Simulation summary

When MgV2O4 (I4_1/a, no. 88) is calculated with r2SCAN+U, the largest atomic moment is 1.51 μB, the magnetisation is 0.00 T and the lead of parallel spins over the best other order is -24 meV per magnetic atom. Measurements on MgV2O4 (tetragonally distorted spinel, I-4m2) find an ordered moment of 0.47 μB (for V, neutron diffraction).

When Sc2HfC2 (P-3m1, no. 164) is calculated with r²SCAN (remark: the magnetic order is undecided), the largest atomic moment is 0.04 μB, the magnetisation is 0.05 T and the size of the spin polarisation at Fermi level is 32 %.

We ran r²SCAN on Ni3Cr4O9 (C2/c, no. 15) and found that its largest atomic moment is 2.38 μB, its magnetisation is 0.00 T and its lead of parallel spins over the best other order is -47 meV per magnetic atom.

When EuZn7Ni8(CN)32 (I-42m, no. 121) is calculated with HSEsol (remark: the magnetic order is undecided), the largest atomic moment is 6.71 μB and the magnetisation is 0.06 T.

When cubic SrMoO3 (Pm-3m, no. 221) is calculated with r²SCAN, the largest atomic moment is 0.78 μB, the magnetisation is 0.00 T, the size of the spin polarisation at Fermi level is 0.00 % and the lead of parallel spins over the best other order is -96 meV per magnetic atom.

We ran r²SCAN on Al24SnGe4TcO48 (Cm) (remark: the magnetic order is undecided) and found that its largest atomic moment is 1.66 μB, its magnetisation is 0.04 T and its lead of parallel spins over the best other order is 0.0 meV per magnetic atom.

When Co(H2PO2)Cl·H2O (Pbca, no. 61) is calculated with r2SCAN+U+rVV10, the largest atomic moment is 2.61 μB, the magnetisation is 0.00 T and the lead of parallel spins over the best other order is -3 meV per magnetic atom.

We ran HSE on RbCu9HgMnSb4S13 (C2, no. 5) (remark: the magnetic order is undecided) and found that its largest atomic moment is 4.26 μB and its magnetisation is 0.09 T.

We ran r2SCAN+U on Ba3FeW2O12 (C2/c, no. 15) and found that its largest atomic moment is 1.43 μB, its magnetisation is 0.00 T and its lead of parallel spins over the best other order is -1 meV per magnetic atom.

When Ba2NdReO6 (C2/m, no. 12) is calculated with r²SCAN (remark: 4f moments left out), the largest atomic moment is 0.84 μB, the magnetisation is 0.00 T and the lead of parallel spins over the best other order is -20 meV per magnetic atom.

When Co3SeS5 (P2_1, no. 4) is calculated with r²SCAN, the largest atomic moment is 1.15 μB and the lead of parallel spins over the best other order is 34 meV per magnetic atom.

We ran r²SCAN on CdZn36Mn2PtTe40 (P1) and found that its largest atomic moment is 4.36 μB, its magnetisation is 0.00 T and its lead of parallel spins over the best other order is -3 meV per magnetic atom.

When Mg3Mn2Ti5N10 (P-1, no. 2) is calculated with r²SCAN, the largest atomic moment is 3.88 μB, the magnetisation is 0.00 T, the size of the spin polarisation at Fermi level is 0.00 % and the lead of parallel spins over the best other order is -39 meV per magnetic atom.

We ran r²SCAN on CaPaF6 (Fm-3m, no. 225) (remark: the magnetic order is undecided) and found that its largest atomic moment is 0.82 μB and its magnetisation is 0.07 T.

We ran r2SCANh on Mg12Zn3TcTe16 (I-43m, no. 217) (remark: the magnetic order is undecided) and found that its largest atomic moment is 3.66 μB and its magnetisation is 0.06 T.

We ran r²SCAN on YFe3Co2 (P6/mmm) and found that its largest atomic moment is 2.84 μB, its magnetisation is 1.45 T, its size of the spin polarisation at Fermi level is 54 % and its lead of parallel spins over the best other order is 167 meV per magnetic atom.

When Cu2ReBr6 (P21/c) is calculated with r2SCAN+rVV10, the largest atomic moment is 1.79 μB, the magnetisation is 0.00 T and the lead of parallel spins over the best other order is -37 meV per magnetic atom.

When Sr4La2Fe2Ga2O13 (Cmmm, no. 65) is calculated with r2SCAN+U, the largest atomic moment is 3.75 μB, the magnetisation is 0.00 T and the lead of parallel spins over the best other order is -12.9 meV per magnetic atom.

We ran r²SCAN on Gd4Cr4SiO20 (I41/amd) (remark: the magnetic order is undecided) and found that its largest atomic moment is 6.88 μB, its magnetisation is 0.00 T and its lead of parallel spins over the best other order is -1 meV per magnetic atom.

When LiMgMnIn13GaAs16 (C2, no. 5) is calculated with r2SCAN+rVV10, the largest atomic moment is 4.00 μB, the magnetisation is 0.05 T, the size of the spin polarisation at Fermi level is 66 % and the lead of parallel spins over the best other order is 45 meV per magnetic atom.

We ran r2SCAN+U on Cr2MoO6 (P321) and found that its largest atomic moment is 2.45 μB, its magnetisation is 0.76 T and its lead of parallel spins over the best other order is 12 meV per magnetic atom.

When TiCoZn2 (F-43m, no. 216) is calculated with r²SCAN, the largest atomic moment is 1.54 μB, the magnetisation is 0.00 T, the size of the spin polarisation at Fermi level is 0.00 % and the lead of parallel spins over the best other order is -34.7 meV per magnetic atom.

When Ba3Cu2O6 (I4/mmm) is calculated with r²SCAN, the largest atomic moment is 0.67 μB, the magnetisation is 0.00 T, the size of the spin polarisation at Fermi level is 0.00 % and the lead of parallel spins over the best other order is -30 meV per magnetic atom.

We ran r²SCAN on KLa12Sn2MoO24 (R-3, no. 148) (remark: the magnetic order is undecided) and found that its largest atomic moment is 1.73 μB, its magnetisation is 0.05 T and its lead of parallel spins over the best other order is 0.0 meV per magnetic atom.